Computed values

Crystal & Space group & Theory & Remark & Result & observed \\
\hline
orthorhombic GaRu$_{2}$V$_{2}$ & Cmcm, no. 63 & PET-MAD-S 1.6 (machine-learned potential) & - & VRH shear modulus G 101.6 GPa; E$_{VRH}$ 260.3 GPa; VRH Poisson's ratio 0.281; longitudinal wave speed c$_{L}$ in a polycrystal 6.010 km/s; transverse sound velocity v$_{t}$ of the polycrystalline aggregate 3.317 km/s; θ$_{D}$ from the mean sound velocity 462.8 K & - \\
rhombohedral PbSrSe$_{2}$ & R$\bar{3}$m, no. 166 & SevenNet-0 (machine-learned potential) & - & VRH shear modulus G 20.33 GPa; E$_{VRH}$ 52.33 GPa; C$_{11}$ 66.55 GPa; C$_{12}$ 24.44 GPa; C$_{13}$ 31.97 GPa; C$_{33}$ 58.71 GPa & - \\
monoclinic Pd$_{8}$MnV$_{2}$ & C2/m, no. 12 & SevenNet-l3i5 (machine-learned potential) & - & VRH shear modulus G 39.56 GPa; E$_{VRH}$ 108.4 GPa; VRH Poisson's ratio 0.370; longitudinal wave speed c$_{L}$ in a polycrystal 4.343 km/s; transverse sound velocity v$_{t}$ of the polycrystalline aggregate 1.970 km/s; θ$_{D}$ from the mean sound velocity 268.6 K & - \\
triclinic Ag$_{3}$Br$_{2}$Cl$_{2}$ & P$\bar{1}$, no. 2 & MACE-MPA-0 (machine-learned potential) & - & VRH shear modulus G 7.47 GPa; E$_{VRH}$ 19.56 GPa; VRH Poisson's ratio 0.309; longitudinal wave speed c$_{L}$ in a polycrystal 2.357 km/s; transverse sound velocity v$_{t}$ of the polycrystalline aggregate 1.238 km/s; θ$_{D}$ from the mean sound velocity 137.4 K & - \\
hexagonal In$_{2}$Ag$_{3}$La & P6$_{3}$/mmc, no. 194 & PET-OMAD-S (machine-learned potential) & - & VRH shear modulus G 14.20 GPa; E$_{VRH}$ 39.96 GPa; C$_{11}$ 101.0 GPa; C$_{12}$ 73.99 GPa; C$_{13}$ 50.14 GPa; C$_{33}$ 98.80 GPa & - \\
cubic antiperovskite SnBa$_{3}$O & - & DFT (LDA) & - & VRH shear modulus G 28.64 GPa; E$_{VRH}$ 70.99 GPa; C$_{11}$ 84.83 GPa; C$_{12}$ 25.60 GPa; C$_{44}$ 28.01 GPa; VRH Poisson's ratio 0.239 & - \\
Zr4TeSSe6 & Pm & PET-OMAD-S+D3(BJ) (machine-learned potential) & - & VRH shear modulus G 25.59 GPa; E$_{VRH}$ 63.73 GPa; highest phonon frequency at q = 0 for the cell used in the calculation 314.7 cm⁻¹; E$_{mix}$ (ref. Zr$_{2}$SSe$_{3}$ and Zr$_{2}$TeSe$_{3}$, both Pmn21) -0.239 meV/atom; VRH Poisson's ratio 0.245 & - \\
hexagonal BiZnZr$_{6}$Sb & P$\bar{6}$, no. 174 & PET-OMAD-S (machine-learned potential) & - & VRH shear modulus G 49.40 GPa; E$_{VRH}$ 127.2 GPa; highest phonon frequency at q = 0 for the cell used in the calculation 247.6 cm⁻¹; E$_{mix}$ (ref. Zr$_{6}$ZnSb$_{2}$ and Zr$_{6}$ZnBi$_{2}$, both P$\bar{6}$2m) -1.438 meV/atom; VRH Poisson's ratio 0.288; longitudinal wave speed c$_{L}$ in a polycrystal 4.543 km/s & - \\
Co2NiAl3 & P3m1 & DFT-r2SCAN & doubtful & VRH shear modulus G 39.01 GPa; E$_{VRH}$ 107.1 GPa; C$_{11}$ 191.4 GPa; C$_{12}$ 145.9 GPa; C$_{13}$ 93.06 GPa; C$_{33}$ 211.4 GPa & - \\
monoclinic SnCa$_{2}$SiO$_{6}$ & C2/m, no. 12 & MACE-MPA-0 (machine-learned potential) & - & VRH shear modulus G 86.37 GPa; E$_{VRH}$ 217.7 GPa; highest phonon frequency at q = 0 for the cell used in the calculation 719.2 cm⁻¹; VRH Poisson's ratio 0.260; longitudinal wave speed c$_{L}$ in a polycrystal 7.449 km/s; transverse sound velocity v$_{t}$ of the polycrystalline aggregate 4.241 km/s & - \\
trigonal TlPbCsBr$_{6}$ & P312, no. 149 & SevenNet-0 (machine-learned potential) & - & VRH shear modulus G 5.70 GPa; E$_{VRH}$ 14.99 GPa; C$_{11}$ 24.59 GPa; C$_{12}$ 10.66 GPa; C$_{13}$ 8.69 GPa; C$_{33}$ 18.14 GPa & - \\
monoclinic PtPd$_{8}$CuFe & Cm, no. 8 & MACE-MPA-0 (machine-learned potential) & - & VRH shear modulus G 59.96 GPa; E$_{VRH}$ 160.7 GPa; highest phonon frequency at q = 0 for the cell used in the calculation 202.3 cm⁻¹; E$_{mix}$ (ref. Fe$_{2}$Pd$_{8}$Pt and Cu$_{2}$Pd$_{8}$Pt, both C2/m) -7.719 meV/atom; VRH Poisson's ratio 0.340; longitudinal wave speed c$_{L}$ in a polycrystal 4.573 km/s & - \\
tetragonal ZnIr$_{3}$Fe$_{2}$ & P4/mmm, no. 123 & PET-OMat-S (machine-learned potential) & - & VRH shear modulus G 131.4 GPa; E$_{VRH}$ 316.2 GPa; C$_{11}$ 365.6 GPa; C$_{12}$ -9.59 GPa; C$_{13}$ 135.0 GPa; C$_{33}$ 392.6 GPa & - \\
monoclinic Au$_{5}$Ni$_{3}$Co$_{2}$Fe$_{2}$ & Cm, no. 8 & EAM (force field) & - & VRH shear modulus G 36.91 GPa; E$_{VRH}$ 102.2 GPa; highest phonon frequency at q = 0 for the cell used in the calculation 212.7 cm⁻¹; E$_{mix}$ (ref. FeCoNi$_{4}$ and FeCoAu$_{4}$, both Amm2) -11.15 meV/atom; VRH Poisson's ratio 0.384; longitudinal wave speed c$_{L}$ in a polycrystal 3.727 km/s & - \\
tetragonal Pd$_{4}$RuFe$_{3}$Sc$_{8}$ & I4/mmm, no. 139 & SevenNet-0 (machine-learned potential) & - & VRH shear modulus G 16.43 GPa; E$_{VRH}$ 47.19 GPa; highest phonon frequency at q = 0 for the cell used in the calculation 258.3 cm⁻¹; E$_{mix}$ (ref. Sc$_{2}$RuPd and Sc$_{2}$FePd, both P4/mmm) -0.652 meV/atom; VRH Poisson's ratio 0.436; longitudinal wave speed c$_{L}$ in a polycrystal 4.711 km/s & - \\
tetragonal SnMnFe$_{2}$N & P4/mmm, no. 123 & DFT-PBEsol & doubtful & VRH shear modulus G 72.73 GPa; E$_{VRH}$ 193.2 GPa; C$_{11}$ 338.0 GPa; C$_{12}$ 113.8 GPa; C$_{13}$ 111.1 GPa; C$_{33}$ 334.4 GPa & - \\
monoclinic BiLuO$_{4}$ & C2/c, no. 15 & SevenNet-l3i5 (machine-learned potential) & - & VRH shear modulus G 50.53 GPa; E$_{VRH}$ 132.1 GPa; VRH Poisson's ratio 0.307; longitudinal wave speed c$_{L}$ in a polycrystal 4.364 km/s; transverse sound velocity v$_{t}$ of the polycrystalline aggregate 2.304 km/s; θ$_{D}$ from the mean sound velocity 325.9 K & - \\
monoclinic Mo$_{4}$W$_{3}$Ta$_{4}$ & C2/m, no. 12 & EAM (force field) & - & VRH shear modulus G 107.9 GPa; E$_{VRH}$ 282.4 GPa; VRH Poisson's ratio 0.309; longitudinal wave speed c$_{L}$ in a polycrystal 5.072 km/s; transverse sound velocity v$_{t}$ of the polycrystalline aggregate 2.665 km/s; θ$_{D}$ from the mean sound velocity 348.6 K & - \\
Y5SiSe4 & I4/m & MACE-MPA-0 (machine-learned potential) & - & VRH shear modulus G 42.93 GPa; E$_{VRH}$ 107.1 GPa; C$_{11}$ 142.6 GPa; C$_{12}$ 37.28 GPa; C$_{13}$ 21.35 GPa; C$_{33}$ 192.1 GPa & - \\
monoclinic GaTl$_{2}$Cs$_{3}$O$_{6}$ & C2/m, no. 12 & DFT-HSE06 & - & VRH shear modulus G 24.32 GPa; E$_{VRH}$ 66.96 GPa; E$_{mix}$ (ref. CsTlO$_{2}$ and CsGaO$_{2}$, both R$\bar{3}$m) 6.718 meV/atom; VRH Poisson's ratio 0.376; longitudinal wave speed c$_{L}$ in a polycrystal 3.920 km/s; transverse sound velocity v$_{t}$ of the polycrystalline aggregate 1.746 km/s & - \\
orthorhombic InZn$_{2}$YMg & F222, no. 22 & MACE-MPA-0 (machine-learned potential) & - & VRH shear modulus G 31.10 GPa; E$_{VRH}$ 80.41 GPa; highest phonon frequency at q = 0 for the cell used in the calculation 270.5 cm⁻¹; VRH Poisson's ratio 0.293; longitudinal wave speed c$_{L}$ in a polycrystal 4.359 km/s; transverse sound velocity v$_{t}$ of the polycrystalline aggregate 2.359 km/s & - \\
Mn2Fe2Co3 & I4/mmm & PET-OMat-S (machine-learned potential) & - & VRH shear modulus G 74.25 GPa; E$_{VRH}$ 194.5 GPa; C$_{11}$ 223.4 GPa; C$_{12}$ 140.9 GPa; C$_{13}$ 149.1 GPa; C$_{33}$ 210.2 GPa & - \\
monoclinic Sn$_{2}$SiGeN$_{4}$ & Cm, no. 8 & PET-OMat-S (machine-learned potential) & - & VRH shear modulus G 81.40 GPa; E$_{VRH}$ 196.2 GPa; highest phonon frequency at q = 0 for the cell used in the calculation 845.0 cm⁻¹; E$_{mix}$ (ref. SnGeN$_{2}$ and SnSiN$_{2}$, both Ima2) 1.622 meV/atom; VRH Poisson's ratio 0.205; longitudinal wave speed c$_{L}$ in a polycrystal 6.050 km/s & - \\
triclinic AlGaSTeSe & P1, no. 1 & PET-OMAD-S (machine-learned potential) & - & VRH shear modulus G 19.45 GPa; E$_{VRH}$ 47.20 GPa; highest phonon frequency at q = 0 for the cell used in the calculation 456.5 cm⁻¹; E$_{mix}$ (ref. GaAlSSe$_{2}$ and GaAlSTe$_{2}$, both Cc) 7.541 meV/atom; VRH Poisson's ratio 0.213; longitudinal wave speed c$_{L}$ in a polycrystal 3.512 km/s & - \\
WRuCu2 & P4/mmm & MACE-MPA-0 (machine-learned potential) & - & VRH shear modulus G 77.86 GPa; E$_{VRH}$ 211.0 GPa; C$_{11}$ 331.1 GPa; C$_{12}$ 263.5 GPa; C$_{13}$ 181.9 GPa; C$_{33}$ 296.5 GPa & - \\
orthorhombic Ga$_{5}$P$_{3}$Sb$_{2}$ & Imm2, no. 44 & DFT-PBEsol & - & VRH shear modulus G 42.21 GPa; E$_{VRH}$ 104.9 GPa; VRH Poisson's ratio 0.243; empirically predicted hardness H$_{V}$ 6.374 GPa; longitudinal wave speed c$_{L}$ in a polycrystal 5.030 km/s & - \\
tetragonal Li$_{5}$NaTe$_{2}$F$_{2}$ & I4/mmm, no. 139 & WC & - & VRH shear modulus G 30.94 GPa; E$_{VRH}$ 74.47 GPa; highest phonon frequency at q = 0 for the cell used in the calculation 453.3 cm⁻¹; E$_{mix}$ (ref. Na$_{3}$TeF and Li$_{3}$TeF, both Pm$\bar{3}$m) 23.97 meV/atom; VRH Poisson's ratio 0.203; longitudinal wave speed c$_{L}$ in a polycrystal 4.742 km/s & - \\
hexagonal Al$_{3}$In$_{2}$RhY$_{3}$ & P$\bar{6}$2m, no. 189 & DFT-PBEsol & - & VRH shear modulus G 55.66 GPa; E$_{VRH}$ 137.2 GPa; C$_{11}$ 141.2 GPa; C$_{12}$ 45.84 GPa; C$_{13}$ 62.59 GPa; C$_{33}$ 149.2 GPa & - \\
orthorhombic ZnTi$_{2}$Ge$_{3}$ & Amm2, no. 38 & PET-OMat-S (machine-learned potential) & - & VRH shear modulus G 66.85 GPa; E$_{VRH}$ 165.5 GPa; VRH Poisson's ratio 0.238; longitudinal wave speed c$_{L}$ in a polycrystal 5.450 km/s; transverse sound velocity v$_{t}$ of the polycrystalline aggregate 3.197 km/s; θ$_{D}$ from the mean sound velocity 418.4 K & - \\
cubic AlCuNiZr & F$\bar{4}$3m, no. 216 & PET-OMat-S (machine-learned potential) & - & VRH shear modulus G 43.14 GPa; E$_{VRH}$ 117.2 GPa; C$_{11}$ 180.8 GPa; C$_{12}$ 117.0 GPa; C$_{44}$ 52.82 GPa; VRH Poisson's ratio 0.359 & - \\
weberite-type TaY$_{3}$O$_{7}$ & C222$_{1}$, no. 20 & DFT-PBEsol & - & VRH shear modulus G 84.28 GPa; E$_{VRH}$ 212.1 GPa; VRH Poisson's ratio 0.258; longitudinal wave speed c$_{L}$ in a polycrystal 6.334 km/s; transverse sound velocity v$_{t}$ of the polycrystalline aggregate 3.615 km/s; θ$_{D}$ from the mean sound velocity 507.4 K & - \\
scheelite-type SrMoO4 & I41/a & PET-OMat-S (machine-learned potential) & - & VRH shear modulus G 29.99 GPa; E$_{VRH}$ 77.63 GPa; C$_{11}$ 106.1 GPa; C$_{12}$ 50.93 GPa; C$_{13}$ 40.51 GPa; C$_{33}$ 93.11 GPa & shear modulus 33 GPa, Young's modulus 87 GPa, C11 119 GPa (tetragonal, single crystal, 298 K), C12 59.9 GPa (tetragonal), C13 48 GPa (ultrasound velocities), C33 104.2 GPa (tetragonal) \\